| compound | symmetry | system | measured | functional | remark | result |
|---|---|---|---|---|---|---|
| WAuNi2 | I-4m2 | - | - | r2SCAN | - | theoretical density 15.55 g/cc; mean nearest-neighbour distance 2.582 Å; a-axis lattice constant 3.652 Å; unit cell dimension c 7.979 Å; average nearest-neighbor distance at the 12-coordinate Au site 2.664 Å |
| ScRh3B2 | P6/mmm | - | - | r2SCAN | - | ρλ product along [001] 6.343 10⁻¹⁶ Ω m² |
| BaY2Se3 | P-3m1 | with the lattice vectors of BaLa2Se3 | - | optB86b-vdW | - | density of states within about 0.2 eV of the Fermi energy 0.501 states/eV per atom |
| hexagonal NbB2 | - | - | resistivity = 12 μΩ cm (298 K, probably sintered sample), electron–phonon coupling constant = 0.36 (polycrystal, by McMillan's formula, McMillan formula from calorimetric Tc and Debye temperature) | r2SCAN | - | ab-plane electron-phonon resistivity at 300 K 9.963 μΩ·cm; phonon-limited electrical resistivity ρc at 300 K 9.888 μΩ·cm; λe-ph 0.801; electron mean free path at 300 K 6.649 nm |
| InLa2 | I4/mmm | - | - | PET-OMat-S (machine-learned potential) | - | formation energy -0.34 eV/atom |
| Ga2AlP2As | Cm | uniaxial strain ε = -0.8% along [100] | - | PBEsol | - | energy relative to the unstrained structure 0.524 meV/atom; uniaxial stress (tension positive) -0.997 GPa |
| Li3RhO4 | Cmmm | -1% isotropic strain within the (010) plane | - | PBEsol | - | highest phonon frequency at q = 0 for the cell used in the calculation 660.7 cm-1; max. atomic spin moment ms 0.807 Bohr magnetons; energy relative to the unstrained structure 0.987 meV/atom; mean biaxial stress (tension positive) -1.860 GPa |
| Ba3SSe2 | Immm | - | - | PBEsol | - | reciprocal of the direction-averaged inverse hole effective mass 0.491 mₑ; Voigt–Reuss–Hill shear modulus 23.76 GPa; VRH-averaged elastic modulus E 60.01 GPa; Poisson's ratio from the Hill-averaged bulk and shear moduli 0.263; longitudinal sound speed in the polycrystalline material 3.881 km s⁻¹ |
| Zr2Fe2Al | Immm | - | - | revTPSS | - | density of states within about 0.2 eV of the Fermi energy 0.725 states/eV per atom |
| TiSi2C3 | P3m1 | - | - | PBEsol | - | formation energy -0.14 eV/atom |
| ZrCuAg | I4mm | - | - | mBEEF | - | calculated energy gap 0.00 eV |
| GaBr2I | P-1 | under an applied pressure of 2 GPa | - | BEEF-vdW | - | calculated lowest direct bandgap 2.582 eV |
| Rb2V2Br5Cl | Amm2 | - | - | r2SCAN | not the ground state | atomic volume 30.4 Å^3/atom |
| Co2WSi2 | Fmmm | - | - | r2SCAN | - | a-axis lattice constant 4.966 Å; unit-cell edge length b 4.967 Å; unit cell dimension c 9.822 Å; theoretical density 9.810 g/cc; mean nearest-neighbour distance 2.298 Å; mean interatomic distance between tungsten and its 16 nearest neighbouring atoms 2.878 Å |
| Sc2Se3 | Immm | - | Sc2Se3 (Sc2S3 type, orthorhombic, Fddd): density = 4.55 g/cm³ (298 K) | r2SCAN | - | a-axis lattice constant 3.831 Å; unit-cell edge length b 5.395 Å; unit cell dimension c 11.90 Å; theoretical density 4.414 g/cc; mean nearest-neighbour distance 2.691 Å |
| NiAs-type ScTe | P6_3/mmc | +2% isotropic strain within the (11-20) plane | - | r2SCAN | - | min. optical phonon freq. at Γ (imag. as negative) 112.8 cm-1 |
| CaCdBr2 | R-3m | - | - | PET-OMAD-S (machine-learned potential) | - | atomic volume 37.6 Å^3/atom |
| CaCoCu2O4 | P4/mmm | - | - | CHGNet 0.3.0 (machine-learned potential) | without LO-TO splitting | highest-frequency Γ mode without LO–TO splitting 505 cm-1 |
| Ge5Si2C | P3m1 | - | - | PBEsol | - | density of states within about 0.2 eV of the Fermi energy 0.092 states/eV per atom |
| chalcopyrite AgAlS2 | I-42d | -1.2% isotropic strain within the (001) plane | AgAlS2 (I-42d): band gap = 3.19 eV (the energy of the direct band-edge exciton, at 300 K, by thermoreflectance spectroscopy, on a single crystal) | HSE06 | - | calculated lowest direct bandgap 3.193 eV; energy relative to the unstrained structure 1.275 meV/atom; mean biaxial stress (tension positive) -0.799 GPa |
| MgMn2Se2Te | Imm2 | with the lattice vectors of MgZn2Se2Te | - | PBEsol | - | density of states within about 0.2 eV of the Fermi energy 0.170 states/eV per atom; spin polarization near EF -61.34 %; max. atomic spin moment ms 4.271 Bohr magnetons |
| Ta2CdC | P63/mmc | - | - | PET-MAD-S 1.6 (machine-learned potential) | - | Voigt–Reuss–Hill shear modulus 90.29 GPa; VRH-averaged elastic modulus E 231.4 GPa; C11 297.5 GPa; C12 109.1 GPa; C13 116.5 GPa; C33 311.3 GPa |
| Ag3NbS2Te2 | C2 | - | - | PBEsol | - | min. optical phonon freq. at Γ (imag. as negative) 28.61 cm-1 |
| GeBiSe3 | R-3 | - | - | r2SCAN+rVV10 | - | atomic volume 27.8 Å^3/atom |